Calculations on orthorhombic Al4O5F2 [Amm2, orthorhombic] with DFT-PBE yield a theoretical least direct gap of 3.66 eV.
With r2SCAN0, we obtain for trigonal NaLuF4 [P3, trigonal] a theoretical least direct gap of 11.19 eV, a density of 6.64 g/cm³ and an energy above competing phases of -40 meV/atom.
Calculations on monoclinic CoWF6 [C2, monoclinic] with r2SCAN+U yield a theoretical least direct gap of 2.16 eV.
With r2SCANh, we obtain for orthorhombic TlBi2O4Br [Amm2, orthorhombic] a theoretical least direct gap of 3.32 eV, a density of 8.70 g/cm³ and an energy above competing phases of 35 meV/atom.
Calculations on monoclinic LaWN3 [C2/m, monoclinic] with DFT-HSE06 yield a theoretical least direct gap of 3.06 eV. When LaWN3 (R3c) is measured, the smallest direct gap is 2.2 eV (powder).
Calculations on hexagonal WO3 [P6mm, hexagonal] with DFT-HSE06 yield a theoretical least direct gap of 3.74 eV and a density of 6.77 g/cm³. In experiments on WO3 (P21/c), the smallest direct gap is 3.5 eV (direct optical gap, photoelectrochemical) and the density is 7.16 g/cm³.
With r2SCAN+U, we obtain for monoclinic Fe3CrO6 [C2, monoclinic] a theoretical least direct gap of 1.53 eV.
With DFT-r2SCAN, we obtain for orthorhombic Cs2Mn3S4 [Ibam, orthorhombic] a theoretical least direct gap of 2.38 eV.
With DFT-HSE06, we obtain for Mg2Be2TeSe3 [C2] a theoretical least direct gap of 3.12 eV, a density of 3.94 g/cm³ and an energy above competing phases of 67 meV/atom.
With DFT-HSE06, we obtain for trigonal Ni(OH)2 [P-3m1, trigonal] a theoretical least direct gap of 4.88 eV. Measurements on it find a band gap of 3.5 eV (powder, UV-Vis diffuse reflectance edge).
With HSEsol, we obtain for monoclinic AgP2 [P2_1/c, monoclinic] a theoretical least direct gap of 1.32 eV, a density of 5.12 g/cm³ and an energy above competing phases of -10 meV/atom. Experimentally, it has a density of 5.01 g/cm³.
With DFT-HSE06, we obtain for orthorhombic AgHgSBr [P2_12_12_1, orthorhombic] a theoretical least direct gap of 2.36 eV.
Calculations on trigonal GaGeTe [P-3m1, trigonal] with DFT-HSE06 yield a theoretical least direct gap of 1.18 eV.
With DFT-HSE06, we obtain for Cu2ZnBr4 [I-42m] a theoretical least direct gap of 2.87 eV, a density of 4.56 g/cm³ and an energy above competing phases of 2 meV/atom.
With DFT-HSE06, we obtain for NaPbSbTe3 [Cm] a theoretical least direct gap of 0.94 eV.
Calculations on Cs2NbOF5 [I4mm] with DFT-HSE06 yield a theoretical least direct gap of 6.33 eV.